Simulation summary

compound, symmetry, method, result, lab value
Hg5MgS6, "Cm, No. 8", DFT-r2SCAN, me* 0.06 m0, -
Au (gold), "Fm-3m, No. 225", SevenNet-l3i5 (machine-learned potential), VRH shear modulus G 9.85 GPa; VRH Young's modulus 28.88 GPa; single-crystal elastic constant C11 154.2 GPa; single-crystal elastic constant C12 131.5 GPa; single-crystal elastic constant C44 8.96 GPa; Poisson's ratio νH in the Hill approximation 0.465, "shear modulus 28.2 GPa (polycrystal), Young's modulus 81 GPa (hard), C11 191 GPa (fcc), C12 159 GPa (fcc), C44 42 GPa (fcc, 298 K), Poisson's ratio 0.42"